Computed values

the study of a defect (r2SCAN+rVV10, against HSE06's band edges) gives Cr on In's site in In3AlAs4 (P-43m) a mid-gap defect formation energy in the most favourable chemical-potential limit of 1.46 eV.
DFT-r2SCAN predicts that tetragonal Au5MgNa (I-4m2) has a formation energy from the elements of -0.4 eV atom⁻¹.
DD-r2SCANH with spin-orbit coupling gives monoclinic CaGeO3 (P2_1/c) a lowest direct band-to-band transition energy minus band gap in DD-r2SCANH of 0.00 eV.
DFT-r2SCAN predicts that tetragonal SnTb2Te (I4_1/amd) (remark: 4f moments left out) has a total magnetic moment per atom of 0.0 μB/atom.
DFT-HSE06 gives orthorhombic InScS3 (Cmc2_1) a calculated band gap of 3.0 eV.
DFT-r2SCAN predicts that rhombohedral Ni3MnZrSc (R3m) has a highest magnetic moment on any atom of 3.14 μ_B, a J_s of 0.41 T, a Fermi-level spin polarization magnitude of 1 % and an energy by which FM order is favored over the best competing order of 63 meV per magnetic atom.
DFT-r2SCAN predicts that a monoclinic Mn3Mg2O8(100) slab (C2/m) has an energy of adsorption E_ad of H bound to an anion of -0.25 eV.
r2SCAN+rVV10 predicts that monoclinic AuPO4 (C2/c) has a total magnetic moment per atom of 0.0 μB/atom.
DFT-r2SCAN gives wurtzite MgTe (P63mc) a density of 3.73 g cm⁻³, a ΔE vs. competing phases of -526 meV atom⁻¹ and an atomization energy per atom of 3.05 eV atom⁻¹. When it is measured, the density is 3.86 g/cm³ (wurtzite, calculated (X-ray) density). When MgTe (phase not stated) is measured, the cohesive energy is 2.86 eV per atom (heats of formation).
r2SCAN+rVV10 gives a rhombohedral La2GeS(10-17) slab (R-3m) an E_surf of 1.0 J/m2.
DFT-HSE06 predicts that HfMo2O8 (P-31c) has a calculated band gap of 4.7 eV.
r2SCAN+rVV10 gives InTi2N MAX phase a Wulff shape elongation of 1.22, a Wulff shape flatness of 1, a proportion of the equilibrium particle surface occupied by the dominant facet type of 42 %, an area-weighted mean surface energy from the Wulff construction of 1.913 J/m2, a formation energy of a 5-nanometer particle of -1.041 eV atom⁻¹ and a sphericity of the Wulff shape of 0.93.
DFT-r2SCAN predicts that the (0001) surface of CaCu2Zn3 (P6/mmm) has a non-dissociative H2O adsorption energy with the r2SCAN functional of -0.74 eV.
DFT-r2SCAN gives TiRh4CdIn2 (I4/mmm) a √⟨v_F²⟩ of 3.67 10⁵ m/s, an a-axis plasma frequency of 3.54 eV, an unscreened plasma frequency along b of 3.54 eV and an unscreened plasma frequency along c of 2.88 eV.
DFT-r2SCAN gives BaRu3O9 (P21/m) a G of 74 GPa and a Young's modulus of 183 GPa.
r2SCAN, against HSE06's band edges gives the N interstitial in triclinic Cu3Ag3P2S8 (P1) an E_C − E_D of 1.87 eV, an acceptor level position above E_v of 1.10 eV and an energy separation between the deepest defect level and the nearest band edge of 1.10 eV.
DFT-r2SCAN gives the (001) surface of Ba2SiO4 (Pnma) (remark: may be polar) an E_surf of 1.3 J/m2.
r2SCAN with spin-orbit coupling gives tetragonal CdCuAgSiTe4 (I-4) a r2SCAN valence-band split-off energy of 0.533 eV, a spin splitting at the top of the valence band with the r2SCAN meta-GGA of 0.000 meV, a linear spin-splitting coefficient at the valence band maximum (r2SCAN) of 0.21 eV Å, a Rashba character of the spin texture around the valence band maximum in r²SCAN of 0.00 % and a r2SCAN spin splitting at the conduction band minimum of 0.000 meV.
r2SCAN+rVV10 gives monoclinic ScSbTe3 (P2_1/m) a K_0 of 29 GPa.
HSE06+D3 gives tetragonal Hg4MgTe5 (I-4) a calculated band gap of 0.8 eV.
DFT-r2SCAN gives tetragonal IrSr2O4 (I4/mmm) a density of 7.39 g cm⁻³, a ΔE vs. competing phases of 26 meV atom⁻¹, an atomization energy per atom of 5.33 eV atom⁻¹ and an electronic density of states at the Fermi level N(E_F) of 0.30 per eV per atom.
DFT-r2SCAN gives Co7Ni5 (Pmm2) a total magnetic moment per atom of 1.4 μB/atom.
r2SCAN+rVV10 predicts that VSeS (R3m) has a density of 4.73 g cm⁻³, a ΔE vs. competing phases of 36 meV atom⁻¹ and an atomization energy per atom of 4.52 eV atom⁻¹.
DD-RSH-CAM with spin-orbit coupling predicts that tetragonal CdP2 has a calculated band gap of 2.2 eV. As measured, CdP2 (P43212) has a band gap of 2.02 eV (single crystal, 293 K).
DFT-r2SCAN predicts that triclinic Mo3Nb8CrO32 (P1) has a density of 4.31 g cm⁻³, a ΔE vs. competing phases of 33 meV atom⁻¹ and an atomization energy per atom of 6.23 eV atom⁻¹.
DFT-r2SCAN gives a tetragonal Ag5LaF8(100) slab (I-4m2) an E_surf of 0.4 J/m2.
DFT-r2SCAN predicts that tetragonal Pt2MnTa (I4/mmm) has a total magnetic moment per atom of 0.0 μB/atom.
DFT-r2SCAN gives orthorhombic Ga2RuCe (Cmcm) a mean atomic volume of 19 Å³/atom.
DFT-r2SCAN gives a tetragonal Bi4Sc5Te(001) slab (I4/m) (remark: on (001), next to Sc) an adsorption energy ΔE_ads of H2 dissociated into neighboring fragments, calculated with r2SCAN of 0.88 eV.
DFT-r2SCAN predicts that monoclinic Cr7Se8 (C2/m) has a formation energy from the elements of -0.8 eV atom⁻¹.
r2SCAN+rVV10 predicts that tetragonal AgTh2 (I4/mcm) has a formation energy from the elements of -0.1 eV atom⁻¹.
DFT-r2SCAN predicts that tetragonal Al4CoLu2Ge2 (I4/mmm) has a mean atomic volume of 18 Å³/atom.